How well do first-principles methods describe Sr2InTaO6 (C2/m)?

### Volume
| source | value | notes |
|---|---|---|
| MACE-MPA-0 (machine-learned potential) | 13.91 Å³/atom | calculated |
| PBE | 13.83 Å³/atom | calculated |
| PET-OMat-S+D3(BJ) (machine-learned potential) | 13.6 Å³/atom | calculated |
| r2SCAN | 13.52 Å³/atom | calculated |
| SevenNet-0+D3(BJ) (machine-learned potential) | 13.61 Å³/atom | calculated |
| PET-OMAD-S (machine-learned potential) | 13.33 Å³/atom | calculated |
| OFR2 | 13.4 Å³/atom | calculated |
| PBEsol | 13.38 Å³/atom | calculated |
| LDA | 12.96 Å³/atom | calculated |
| HSE06 | 13.4 Å³/atom | calculated |
| AM05 | 13.44 Å³/atom | calculated |
| lab | 13.61 Å³/atom | diffraction |